Calculated properties

At the r²SCAN level, Nb₁₁VB₂₃H(134) [Cm, No. 8] shows a surface energy σ of 1.98 J/m2. At the r2SCAN+rVV10 level, sodium tantalum phosphide (Na₃TaP₂) [Ibam, No. 72] shows a D_calc of 3.86 g/cm^3, a signed distance to the hull of all other phases (positive above) of 155 meV atom⁻¹ and a cohesive energy of 3.64 eV/atom. According to r²SCAN, dialuminum trisulfide(010) [Cc, No. 9] has a surface energy σ of 0.54 J/m2. At the r²SCAN level, titanium disilicide(116) [I4₁/amd, No. 141] shows a surface energy σ of 1.63 J/m2. According to r2SCAN+rVV10, the (110) surface of indium tin telluride (In₂SnTe) [I-42d, No. 122] has a surface energy σ of 0.48 J/m2. According to r²SCAN, CsCl-type IrGa [Pm-3m] has a cell volume per atom of 13.9 Å^3/atom. Measurements on IrGa (Pm-3m) find a volume of 13.55 Å³/atom (diffraction). At the r2SCAN+rVV10 level, strontium selenite [P2₁/c, No. 14] shows a D_calc of 4.56 g/cm^3, a signed distance to the hull of all other phases (positive above) of 10 meV atom⁻¹ and a cohesive energy of 4.74 eV/atom. At the r2SCAN+rVV10 level, Cd₅O₂(PO₄)₂(001) [P2₁/c, No. 14] shows a surface energy σ of 0.89 J/m2. According to r2SCAN+rVV10, Bi₂NbO₄Cl₃ [P2₁/m, No. 11] has a computed min. direct gap of 2.48 eV and a computed Eg^SOC of 1.94 eV. At the r²SCAN level, hafnium titanium tungsten carbide (Hf₃TiWC₅) [Cm, No. 8] shows a ΔEf of -0.82 eV/atom. At the r²SCAN level, yttrium tin niobium oxide (YSnNbO₆) [P2₁/c, No. 14] shows a magnetization M of 0.00 μB per atom. At the r2SCAN+rVV10 level, K₂In(HF₂)Se₂ [C222₁, No. 20] shows a cell volume per atom of 20.8 Å^3/atom. At the r²SCAN level, intermetallic La₃Tl₂ [P4/mbm, No. 127] shows a ΔEf of -0.46 eV/atom. According to r²SCAN, LaBi₁₀AuTa₄O₂₈(110) [P1, No. 1] (remark: perhaps lowered by a distortion) has a surface energy σ of 0.67 J/m2. According to PBEsol, calcium magnesium oxide (CaMg₇O₈) [Fm-3m, No. 225] has a magnetization M of 0.00 μB per atom. According to r²SCAN, BeB₂N₂ [P3m1, No. 156] has a D_calc of 3.01 g/cm^3 and a cohesive energy of 5.81 eV/atom. At the r²SCAN level, ZrIr [P21/m] shows a ΔEf of -0.94 eV/atom. At the HSE06 level, SrLa₂Co₂ThO₈ [P4/nbm, No. 125] shows a computed band-gap energy of 3.06 eV. At the r²SCAN level, LiBa₂₄Sb₆I₂₉(100) [C2/m, No. 12] shows a surface energy σ of 0.09 J/m2. According to PBEsol, Zr3V2Si3C [P63/mcm] has a cell volume per atom of 14.6 Å^3/atom. According to r²SCAN, hafnium zirconium germanide (HfZr₄Ge₃) [I4/mcm, No. 140] has a shear modulus G of 59 GPa and a Young's modulus of 154 GPa. According to HSE06, BaSrCu₂TeSeF₂ [P4/nmm, No. 129] has a computed band-gap energy of 2.17 eV. According to r²SCAN, Y₄Th₃OsGe₂Si₁₀ [Pm, No. 6] has a shear modulus G of 49 GPa and a Young's modulus of 126 GPa. According to r²SCAN, the (100) surface of scandium niobium carbide (Sc₆Nb₂C₇) [P4₃32, No. 212] has an electron work function of 3.77 eV. According to r²SCAN, yttrium tungsten carbide (YWC₂) [Pnma, No. 62] has a D_calc of 9.46 g/cm^3, a signed distance to the hull of all other phases (positive above) of 6 meV atom⁻¹, a cohesive energy of 7.21 eV/atom and an electronic density of states at the Fermi level N(EF) of 0.28 per eV per atom. According to r²SCAN, cadmium platinum oxide (CdPtO₃) [Pnma, No. 62] has a ΔEf of -0.85 eV/atom. At the r²SCAN level, KTlLa₄O₄Te₃ [Cmmm, No. 65] shows a shear modulus G of 19 GPa and a Young's modulus of 51 GPa. At the r²SCAN level, intermetallic HoCuIn [P-62m, No. 189] shows a shear modulus G of 49 GPa and a Young's modulus of 124 GPa. At the PBE0 level, β-trilithium tantalate [C2/c, No. 15] shows an electronic band gap at the PBE0 level of 7.01 eV. Measurements on it find a smallest direct gap of 4.85 eV (diffuse reflectance). According to r²SCAN, intermetallic HfTiWGa₄(001) [I-4m2, No. 119] has a surface energy σ of 1.89 J/m2. According to PBEsol, LiTaAl2 [P4/mmm] has a cell volume per atom of 15.2 Å^3/atom. At the r2SCAN+rVV10 level, Gd2YO3BrF2 [P-3m1] shows a D_calc of 6.49 g/cm^3, a signed distance to the hull of all other phases (positive above) of 56 meV atom⁻¹ and a cohesive energy of 6.57 eV/atom.